We ran r²SCAN+rVV10 on the (111) surface plane of HfZn [Pm-3m] and found that its workfunction is 4.09 eV.
When NbGe2 [P6222] is calculated with DFT-r2SCAN, the transport spin polarisation Pt (negative for minority spin) is 0.00 %, the lowest intraband plasma frequency over all polarization directions is 3.29 eV, the largest plasma energy ħω_p along any direction is 3.71 eV, the ρλ product is 17.8 10⁻¹⁶ Ω m², the ρ × λ (best axis) is 17.6 10⁻¹⁶ Ω m² and the ρ0λ along the worst transport axis is 18.1 10⁻¹⁶ Ω m².
When the (112) surface plane of LuPt2Si2 [I4/mmm] is calculated with DFT-r2SCAN, the γ_surf is 1.37 J/m^2.
We ran strained cells' levels (r²SCAN, without spin-orbit coupling) on MgTe [F-43m] and found that its DP constant for holes is 1.4 eV.
We ran r²SCAN+rVV10 on GeAsTe2 [P4/mmm] and found that its cell volume per atom is 25.6 Å³/atom.
When Mg3HgTe4 [P-43m] is calculated with r²SCAN with independent particles and G0W0's gap, where absorption reaches 1 per μm, the threshold energy hν for an absorption coefficient of 1 per micron is 2.51 eV.
We ran r²SCAN+rVV10 on MgB [R-3m] and found that its mass density is 2.32 g/cm3, its energy above the convex hull of competing phases is 14 meV atom⁻¹, its cohesive energy per atom is 4.18 eV/atom and its Fermi-level density of states is 0.23 per eV per atom.
When SrZnB2O5 [C2/c] is calculated with r²SCANh (remark: without LO-TO splitting), the highest phonon wavenumber at q = 0 (without LO–TO splitting) is 1465 1/cm.
We ran isotropic Eliashberg theory in PBEsol, with spin-orbit coupling on TiTa2Nb2 [C2/m] and found that its superconducting critical temperature Tc (isotropic Migdal–Eliashberg, SOC included) is 17.1 K.
We ran DFT-r2SCAN on InRuO4 [P2_1/c] and found that its magnetic moment is 0.00 μ_B/atom.
We ran DFT-HSE06 on kesterite Ag2ZnGeS4 and found that its calculated electronic band gap is 2.19 eV. Experimentally, Ag2ZnGeS4 (phase not stated) has a band gap of 2.5 eV (powder).
When PbNiF6 [R-3] is calculated with r²SCAN+U, at 300 K with vibrations, the finite-temperature volume V at room temperature (r²SCAN+U, vibrations included) is 13.76 Å³/atom. Experiment gives it a volume of 13.71 Å³/atom (diffraction).
We ran r²SCAN, from the elastic constants on CdGaPS [Pca2_1] and found that its polycrystalline longitudinal sound velocity is 5.05 km s⁻¹, its vt (polycrystal) is 2.68 km s⁻¹ and its Debye characteristic temperature from elastic data is 314 K.
We ran DFT-r2SCAN on Sc9In3O2 [P-3m1] and found that its magnetic moment is 0.27 μ_B/atom.
We ran TASK on ScAsTe [Pnma] and found that its calculated electronic band gap is 0.47 eV.
We ran DFT-HSE06 on Gd2Mo3O12 [P-421m] and found that its calculated smallest valence-to-conduction band separation at the same k-point is 5.10 eV and its calculated E_gap with SO coupling is 5.08 eV.